Simulation summary

compound & space group & system & theory & remark & highest phonon wavenumber at q = 0 (without LO–TO splitting) [cm-1] & experiment \\
\hline
intermetallic VZn3 & Pm-3m, No. 221 & at 2 GPa & PET-OMAD-S (machine-learned potential) & without LO-TO splitting & 282 & - \\
RbO2 (rubidium oxide) & I4/mmm, No. 139 & - & DFT (PBEsol) & without LO-TO splitting & 1197 & - \\
intermetallic IrPtNiAl3 & P4mm, No. 99 & - & DFT (PBEsol) & without LO-TO splitting & 403 & - \\
wurtzite AlAs & - & - & DFT (PBEsol) & without LO-TO splitting & 357 & AlAs (zinc blende, F-43m): highest zone-centre phonon = 363 cm⁻¹ (Raman) \\
TaVC2 (tantalum vanadium carbide) & R3m, No. 160 & - & DFT (PBEsol) & without LO-TO splitting & 670 & - \\
PbCdSe2 (lead cadmium selenide) & R-3m, No. 166 & - & DFT (PBE) & without LO-TO splitting & 145 & - \\
AlBPSb & P3m1, No. 156 & at 3 GPa & DFT (PBEsol) & without LO-TO splitting & 683 & - \\
ordered Cd0.5Zn0.5S & P-4m2, No. 115 & at 0.5 GPa & DFT (PBEsol) & without LO-TO splitting & 310 & - \\
rock salt PbS & - & +2% equibiaxial strain in (001) & DFT (PBEsol) & without LO-TO splitting & 77 & unstrained PbS (Fm-3m): highest zone-centre phonon = 65 cm⁻¹ (at 300 K) \\
Al3SbAs2 & I-4m2, No. 119 & - & vdW-DF-cx & without LO-TO splitting & 366 & - \\
ordered InP0.5As0.5 & I-42d, No. 122 & - & DFT (PBEsol) & without LO-TO splitting & 315 & - \\
YSe & Fm-3m & on the lattice of YS & DFT (PBE) & without LO-TO splitting & 254 & - \\
AlB2-type HfB2 & P6/mmm, No. 191 & - & DFT (PBEsol) & without LO-TO splitting & 822 & - \\
zinc-blende ZnS & F-43m & - & SevenNet-0 (machine-learned potential) & without LO-TO splitting & 233 & highest zone-centre phonon = 278 cm⁻¹ (at 16 K, by Raman scattering) \\
InGaO3 II & - & -1.6% uniaxial deformation along [0001] & DFT (PBEsol) & without LO-TO splitting & 668 & - \\
IrAu & Pm-3m & - & PET-OMAD-S (machine-learned potential) & without LO-TO splitting & 177 & - \\
rhombohedral NaN3 & - & - & PET-OMat-S (machine-learned potential) & without LO-TO splitting & 2236 & - \\
BaHgO2 (barium mercury oxide) & R-3m, No. 166 & - & DFT (PBE) & without LO-TO splitting & 604 & - \\
WC-type MoP & - & +4.5% (10-10) biaxial strain, out-of-plane dimension fixed & r2SCAN meta-GGA & without LO-TO splitting & 358 & unstrained MoP (P-6m2): highest zone-centre phonon = 409 cm⁻¹ (single crystal, Raman at room temperature) \\
B2 CaPd & - & - & DFT-LDA & without LO-TO splitting & 168 & - \\
ZnSiN2 & P3m1, No. 156 & - & PET-OMAD-S (machine-learned potential) & without LO-TO splitting & 997 & - \\
cubic ReO3 & - & -1.5% uniaxial deformation along [110] & DFT (PBEsol) & without LO-TO splitting & 740 & - \\
ordered Cd0.5Zn0.5O & P-4m2, No. 115 & - & PET-OMAD-S (machine-learned potential) & without LO-TO splitting & 501 & - \\
intermetallic Ag3Rh & P-6m2, No. 187 & constrained to the Ru3Rh lattice & PET-OMat-S (machine-learned potential) & without LO-TO splitting & 310 & - \\